La4Ti3O12 (R-3), +2.4% biaxial strain in the (11-20) plane by HISS → theoretical minimum direct band gap 5.289 eV [lab value: unstrained La4Ti3O12 (R-3): band gap 3.9 eV (powder, diffuse reflectance)]
BaCaAg2Te2F2 (P4mm), 3 GPa by HSE06 → theoretical minimum direct band gap 2.377 eV
Sr3GeO5 (P-43m), 5 GPa by HSE06 → theoretical minimum direct band gap 3.985 eV
KBa2AgBr6 (R3) by mBEEF → theoretical minimum direct band gap 4.011 eV
Ba3MoO6 (C2/m), +1.5% biaxial strain in the (001) plane by HISS+SOC → theoretical minimum direct band gap 4.404 eV, elastic strain energy 2.635 meV/atom, half-trace of the in-plane stress tensor (compression negative) 1.685 GPa
Li2GaScO4 (I-4) by r²SCAN → theoretical minimum direct band gap 5.090 eV
Cd2Hg2SSe3 (P3m1) by r²SCAN (remark: doubtful: the gap is so narrow that the bands may be crossed or inverted) → theoretical minimum direct band gap 0.131 eV
TaNiGa (F-43m) by PBEsol → theoretical minimum direct band gap 0.289 eV
Sc2Ga3N5 (Imm2) by DD-r²SCANH → theoretical minimum direct band gap 4.111 eV
CdInSbS (R3m) by r²SCAN0 → theoretical minimum direct band gap 1.191 eV
RbBrF2 (P63/mmc), under +1.5% shear between [0001] and [1-100] by DD-RSH-CAM → theoretical minimum direct band gap 8.037 eV
YTiNO2 (I212121) by HSE06 → theoretical minimum direct band gap 2.772 eV
RbAgTe (P63/mmc) by evGW@r²SCAN → theoretical minimum direct band gap 1.525 eV
ordered Ge0.5Si0.5C (R3m), 15 GPa by PBEsol (remark: doubtful: the gap is so narrow that the bands may be crossed or inverted) → theoretical minimum direct band gap 1.862 eV
BeO (I4/m), +3% biaxial strain parallel to (001) by r²SCAN → theoretical minimum direct band gap 6.740 eV [lab value: unstrained BeO (P63mc): band gap 10.6 eV]
CdZn4SSe4 (I-4m2) by HSEsol → theoretical minimum direct band gap 2.070 eV
Be3ZnSeTe3 (Pm), -2% biaxial strain parallel to (100) by r²SCAN → theoretical minimum direct band gap 1.803 eV
Hf3SnO8 (I-42m), +3.6% biaxial strain parallel to (001) by DD-RSH-CAM → theoretical minimum direct band gap 6.019 eV
ordered In0.5Al0.5P (P-4m2), +1.5% (110) biaxial strain, out-of-plane dimension fixed by BEEF-vdW → theoretical minimum direct band gap 1.402 eV [lab value: In0.5Al0.5P (alloy, F-43m): smallest direct gap 2.61 eV (film, 6e+17 carriers per cm³, p-type cladding layer in laser structure, photoreflectance)]
Re4S4Te3Se (R3m), -0.5% biaxial strain in the (0001) plane by HSE06 → theoretical minimum direct band gap 1.042 eV, elastic strain energy 0.716 meV/atom, half-trace of the in-plane stress tensor (compression negative) -1.021 GPa
B5P4Sb (Imm2) by PBEsol → theoretical minimum direct band gap 0.472 eV
Cs2PoI6 (I4/m), +3% biaxial strain in the (001) plane by HSE06 → theoretical minimum direct band gap 2.323 eV
ordered AlP0.8As0.2 (I-4m2) by B1WC → theoretical minimum direct band gap 2.418 eV
ZrPt2S2Se4 (P3m1) by vdW-DF2 (remark: doubtful: the gap is so narrow that the bands may be crossed or inverted) → theoretical minimum direct band gap 0.635 eV